Simulation summary

DFT-PBEsol run on trigonal TaNbVN₃ (tantalum niobium vanadium nitride) (P3) finished: N(E) within ~0.4 eV of EF = 0.210 states/eV per atom
DFT-PBEsol run on monoclinic intermetallic AgAl₆ (C2/m) finished: N(E) within ~0.4 eV of EF = 0.392 states/eV per atom
DFT-PBEsol run on Ge8SnSi (Cm) finished: N(E) within ~0.4 eV of EF = 0.051 states/eV per atom, maximum phonon frequency at Γ (simulation cell) = 373.9 1/cm, energy of mixing ΔE_mix (reference states: Ge₄Si and Ge₄Sn, both in space group Imm2) = 4.778 meV per atom
DFT-PBE run on orthorhombic intermetallic TaRe (Cmmm), neutral Ta vacancy defect, 32 atoms per supercell finished: N(E) within ~0.4 eV of EF = 0.568 states/eV per atom
DFT-r2SCAN run on tetragonal ZrTi₃NbN₅ (zirconium titanium niobium nitride) (I4mm), S on the N site (next to 1 Nb and 5 Ti), dopant: S, 10% finished: N(E) within ~0.4 eV of EF = 0.414 states/eV per atom
DFT-r2SCAN run on A15 SnV₃ (Pm-3n) (remark: doubtful) finished: N(E) within ~0.4 eV of EF = 1.085 states/eV per atom
DFT-r2SCAN run on orthorhombic NbCrP (niobium chromium phosphide) (Pnma), Zr on the Nb site, dopant: Zr, 25% (remark: doubtful: the cell's symmetry or starting geometry may have kept it from a lower structure) finished: N(E) within ~0.4 eV of EF = 0.530 states/eV per atom, spin polarization P close to the Fermi level = 17.62 %, total spin moment per cell = 7.367 Bohr magnetons, maximum local spin moment = 2.040 Bohr magnetons
DFT-PBEsol run on orthorhombic Ti₂WMoSi₄ (titanium tungsten molybdenum silicide) (Pmm2), Zr on the Ti site (next to 6 Si, 2 Ti and 4 W), substitution level 1/8 finished: N(E) within ~0.4 eV of EF = 0.458 states/eV per atom
SCAN run on WC-type TaAs, neutral B in an interstitial position, 36 atoms per supercell finished: N(E) within ~0.4 eV of EF = 0.231 states/eV per atom
DFT (LDA) run on NbMoSe₄ (niobium molybdenum selenide), 2D form finished: N(E) within ~0.4 eV of EF = 0.591 states/eV per atom
DFT-PBE run on ThCr2Si2-type LaCo2P2 (I4/mmm), Cl substituting for P, 10% Cl finished: N(E) within ~0.4 eV of EF = 0.805 states/eV per atom
DFT-PBEsol run on tetragonal RuIrSi₄ (ruthenium iridium silicide) (P4/mmm), Co on the Ru site, substitution level 1/4 finished: N(E) within ~0.4 eV of EF = 0.471 states/eV per atom
DFT-PBEsol run on trigonal PdCo₂Si₆ (palladium cobalt silicide) (P-3m1) finished: N(E) within ~0.4 eV of EF = 0.280 states/eV per atom
DFT-PBEsol run on rock-salt AlAs (Fm-3m), Zn substituting for Al, 3.7% Zn (remark: doubtful: the k-mesh, or the interpolation on it, may be too coarse) finished: N(E) within ~0.4 eV of EF = 0.372 states/eV per atom
DFT-r2SCAN run on TiNbH4 (R-3m) finished: N(E) within ~0.4 eV of EF = 0.372 states/eV per atom
DFT-PBEsol run on tetragonal MnPtSb (manganese platinum antimonide) (P4₂/mmc) finished: N(E) within ~0.4 eV of EF = 0.504 states/eV per atom, spin polarization P close to the Fermi level = -18.92 %, maximum local spin moment = 3.949 Bohr magnetons [measured: MnPtSb (F-43m): ordered moment = 4.02 μB (for Mn, the spin part alone, by x-ray magnetic circular dichroism)]
DFT-PBEsol run on tetragonal Pb₂SnSiGe₄ (I-4) finished: N(E) within ~0.4 eV of EF = 0.118 states/eV per atom, energy of mixing ΔE_mix (reference states: SnSi₃Ge₄ and SnPb₃Ge₄, both in space group I-42m) = 12.07 meV per atom
vdW-DF2 run on trigonal TiNbAlC (titanium niobium aluminum carbide) (P-3m1), W on the Ti site, substitution level 1/8 finished: N(E) within ~0.4 eV of EF = 0.378 states/eV per atom
DFT-r2SCAN run on rhombohedral Hf₂Zr₂N₃ (hafnium zirconium nitride) (R3m), neutral Zr vacancy defect (site 2 of 2), 28 atoms per supercell finished: N(E) within ~0.4 eV of EF = 0.416 states/eV per atom
DFT (LDA) run on trigonal SnPt₂Se₆ (tin platinum selenide) (P-3m1) finished: N(E) within ~0.4 eV of EF = 0.160 states/eV per atom
rSCAN run on WMoC2 (Pmm2), P substituting for C (next to 4 Mo and 2 W), 25% P finished: N(E) within ~0.4 eV of EF = 0.201 states/eV per atom
DFT (LDA) run on orthorhombic NiTiSi (Pnma) finished: N(E) within ~0.4 eV of EF = 0.535 states/eV per atom
rev-vdW-DF2 run on La4Pb3 (I-43d), Ga substituting for Pb, 1 in 12 finished: N(E) within ~0.4 eV of EF = 0.786 states/eV per atom
DFT-PBEsol run on orthorhombic ZrSi₂ (zirconium silicide) (Cmcm), neutral Zr vacancy defect, 30 atoms per supercell finished: N(E) within ~0.4 eV of EF = 0.237 states/eV per atom
LAK run on tetragonal Hf₂Ti₂VN₅ (hafnium titanium vanadium nitride) (I4mm), C on the N site (next to 4 Hf and 2 Ti), dopant: C, 20% finished: N(E) within ~0.4 eV of EF = 0.482 states/eV per atom
DFT-PBE run on HfZrC2 (R-3m), neutral Zr-on-Hf antisite, 28-atom cell (remark: doubtful) finished: N(E) within ~0.4 eV of EF = 0.143 states/eV per atom
DFT-r2SCAN run on monoclinic Hf₃Zr₂N₅ (hafnium zirconium nitride) (C2/m), neutral N vacancy defect (next to 3 Hf and 3 Zr), 30 atoms per supercell finished: N(E) within ~0.4 eV of EF = 0.312 states/eV per atom
DFT-PBEsol run on tetragonal intermetallic PdIn (P4/mmm), Hg on the In site, doped with 6.25% mercury and biaxially strained by +1% in the (001) plane (remark: doubtful) finished: N(E) within ~0.4 eV of EF = 0.387 states/eV per atom
DFT-PBEsol run on tetragonal HfNbO₄ (hafnium niobium oxide) (P-4m2) (remark: doubtful) finished: N(E) within ~0.4 eV of EF = 0.517 states/eV per atom
r2SCAN+D3(BJ)-ATM run on orthorhombic intermetallic TiMo (Cmmm), neutral Mo vacancy defect, 32 atoms per supercell finished: N(E) within ~0.4 eV of EF = 1.139 states/eV per atom
DFT-r2SCAN run on trigonal Mo₃CrN₄ (molybdenum chromium nitride) (P-3m1) (remark: doubtful) finished: N(E) within ~0.4 eV of EF = 0.474 states/eV per atom
DFT-PBE run on tetragonal SrCu₂Sb₂ (strontium copper antimonide) (P4/nmm), Au on the Cu site (5-fold site), dopant: Au, 12.5% (remark: doubtful: the k-mesh, or the interpolation on it, may be too coarse) finished: N(E) within ~0.4 eV of EF = 0.258 states/eV per atom